At the DFT-r2SCAN level, Sr4Ti3O10 (I4/mmm, #139) (remark: without LO-TO splitting) shows a highest phonon wavenumber at q = 0 (without LO–TO splitting) of 738 cm-1.

Experiment gives GeO2 (rutile, P42/mnm) a highest zone-centre phonon of 870 cm⁻¹ (single crystal, nonpolarized backscattering Raman). According to r2SCANh, α-PbO2-type GeO2 (remark: without LO-TO splitting) has a highest phonon wavenumber at q = 0 (without LO–TO splitting) of 842 cm-1.

At the DFT-HSE06 level, orthorhombic ZnSiN2 (Pna21) (remark: without LO-TO splitting) shows a highest phonon wavenumber at q = 0 (without LO–TO splitting) of 959 cm-1.

According to r2SCAN+U, LaGd2CuO6 (P-1, #2) (remark: without LO-TO splitting) has a highest phonon wavenumber at q = 0 (without LO–TO splitting) of 616 cm-1.

According to DFT-r2SCAN, KAgO (I4/mmm) (remark: without LO-TO splitting) has a highest phonon wavenumber at q = 0 (without LO–TO splitting) of 502 cm-1.

Experiment gives Bi2Ga4O9 (Pbam) a highest zone-centre phonon of 851 cm⁻¹ (powder, FTIR absorption peak). According to DFT-r2SCAN, Bi2Ga4O9 (P21212, #18) (remark: without LO-TO splitting) has a highest phonon wavenumber at q = 0 (without LO–TO splitting) of 844 cm-1.

According to DFT-HSE06, SrGaAsO (P63mc, #186) (remark: without LO-TO splitting) has a highest phonon wavenumber at q = 0 (without LO–TO splitting) of 650 cm-1.

According to DFT-HSE06, wadeite-type K2HfSi3O9 (remark: without LO-TO splitting) has a highest phonon wavenumber at q = 0 (without LO–TO splitting) of 1168 cm-1.

According to DFT-HSE06, GdTiTaO6 (P312) (remark: without LO-TO splitting) has a highest phonon wavenumber at q = 0 (without LO–TO splitting) of 771 cm-1.

According to DFT-r2SCAN, MgZn3O4 (Cm) (remark: without LO-TO splitting) has a highest phonon wavenumber at q = 0 (without LO–TO splitting) of 554 cm-1.

According to r2SCANh, Sr2SiS4 (P21/m, #11) (remark: without LO-TO splitting) has a highest phonon wavenumber at q = 0 (without LO–TO splitting) of 552 cm-1.

At the r2SCANh level, Cs3IO5 (Cmcm, #63) (remark: without LO-TO splitting) shows a highest phonon wavenumber at q = 0 (without LO–TO splitting) of 764 cm-1.